* BaO$_{6}$PbTi$_{2}$ [Pmm2, No. 25]: GGA-PBE volume per atom 14.0 Å³ per atom
* Zn2SSe [Pmn21], +1.6% biaxial strain in the (010) plane: Stillinger-Weber (force field) elastic strain energy 4.274 meV/atom, ⟨σ$_{∥}$⟩ (tension positive) 1.986 GPa
* FeNi$_{4}$Pt$_{2}$ [R$\bar{3}$m, No. 166], -2.4% biaxial strain in the (0001) plane, other dimensions held: PET-OMat-S (machine-learned potential) elastic strain energy 27.66 meV/atom, ⟨σ$_{∥}$⟩ (tension positive) -15.82 GPa
* grattarolaite (Fe$_{3}$O$_{7}$P): r²SCAN total magnetic moment per atom 0.00 μB/atom
* 1T-HfS$_{2}$ [P$\bar{3}$m1, No. 164], +3% biaxial strain in the (0001) plane: HSE calculated energy band gap 1.94 eV; vs experimental value: unstrained HfS2 (CdI2-type layered hexagonal, P-3m1): band gap = 2.01 eV (single crystal, 300 K, optical absorption)
* Hf4Fe6CoGe6 [Im-3m]: GGA-PBE max. atomic spin moment m$_{s}$ 0.990 Bohr magnetons
* MoNbS$_{6}$V$_{2}$ [R3, No. 146]: GGA-PBEsol volume per atom 16.0 Å³ per atom
* Cr$_{3}$Mo$_{3}$N$_{8}$Nb$_{2}$ [Pm, No. 6]: GGA-PBEsol (remark: not the ground state) total magnetic moment per atom 0.40 μB/atom
* Ti3CN2 [P-3m1], on the lattice of Hf3CN2: GGA-PBEsol DOS near E$_{F}$ (about ±0.2 eV) 0.496 states/eV per atom
* zinc blende PbSe: PBEsol+D3(BJ) (remark: without LO-TO splitting) top zone-centre optical mode 123 cm^-1; vs experimental value: PbSe (Fm-3m): zone-centre TO phonon = 5.4 meV (far-infrared reflection)
* Al2NP [P-6m2]: MACE-MPA-0+D3(BJ) (machine-learned potential) (remark: doubtful: it relaxed to a cell whose proportions differ from the given one's by over 8%) enthalpy of formation 0.08 eV per atom
* Lu2Ni3Si5 [Ibam], +1% uniaxial strain along [010]: PET-OMat-S (machine-learned potential) elastic strain energy 0.673 meV/atom, axial stress under uniaxial loading (tensile positive) 1.494 GPa